DFT results

Compound & Space group & Theory & Remark & Result & observed \\
\hline
C15 Bi$_{2}$Rb & - & r2SCAN+rVV10 & - & largest phonon frequency in the Brillouin zone 88 cm⁻¹; mean phonon frequency 61 cm⁻¹; Debye temperature Θ$_{D}$ based on the mean phonon frequency ⟨ω⟩ 117 K; width of the widest forbidden frequency range between phonon bands 0 cm⁻¹; E$_{ZPE}$ 11.3 meV atom⁻¹; constant-volume specific heat (Cv, 298 K) 0.147 J/g·K & Debye temperature 127 K (single crystal, calorimetric, low-temperature specific heat) \\
MgCu$_{2}$SiSe$_{3}$S & Cm & DFT-r2SCAN & - & largest phonon frequency in the Brillouin zone 487 cm⁻¹; maximum ω$_{LO}$(Γ) 487 cm⁻¹; mean phonon frequency 197 cm⁻¹; Debye temperature Θ$_{D}$ based on the mean phonon frequency ⟨ω⟩ 377 K; width of the widest forbidden frequency range between phonon bands 59 cm⁻¹; E$_{ZPE}$ 36.6 meV atom⁻¹ & - \\
La2Mn2O3Se2 & I4/mmm & DFT-r2SCAN & - & largest phonon frequency in the Brillouin zone 531 cm⁻¹; maximum ω$_{LO}$(Γ) 521 cm⁻¹; mean phonon frequency 210 cm⁻¹; Debye temperature Θ$_{D}$ based on the mean phonon frequency ⟨ω⟩ 402 K; width of the widest forbidden frequency range between phonon bands 0 cm⁻¹; E$_{ZPE}$ 39.0 meV atom⁻¹ & - \\
Ba$_3$O$_6$RhSr & R-3c, rhombohedral & DFT-r2SCAN & may be too low, without LO-TO splitting & largest phonon frequency in the Brillouin zone 531 cm⁻¹ & - \\
ReCr$_{2}$O$_{6}$ & P4$_{2}$/mnm & r2SCAN+U & - & largest phonon frequency in the Brillouin zone 806 cm⁻¹; mean phonon frequency 425 cm⁻¹; Debye temperature Θ$_{D}$ based on the mean phonon frequency ⟨ω⟩ 816 K; width of the widest forbidden frequency range between phonon bands 43 cm⁻¹; E$_{ZPE}$ 79.1 meV atom⁻¹; constant-volume specific heat (Cv, 298 K) 0.408 J/g·K & - \\
Ca4Ti4O11 & P1 & r2SCAN+U & may be too low, without LO-TO splitting & largest phonon frequency in the Brillouin zone 794 cm⁻¹ & - \\
Gd3Sb5O12 & I-43m & DFT-r2SCAN & - & largest phonon frequency in the Brillouin zone 705 cm⁻¹; maximum ω$_{LO}$(Γ) 690 cm⁻¹; mean phonon frequency 301 cm⁻¹; Debye temperature Θ$_{D}$ based on the mean phonon frequency ⟨ω⟩ 578 K; width of the widest forbidden frequency range between phonon bands 16 cm⁻¹; E$_{ZPE}$ 56.0 meV atom⁻¹ & - \\
Nb$_{2}$MnS$_{6}$ & C2/m & r2SCAN+rVV10 & may be too low, without LO-TO splitting & largest phonon frequency in the Brillouin zone 422 cm⁻¹ & - \\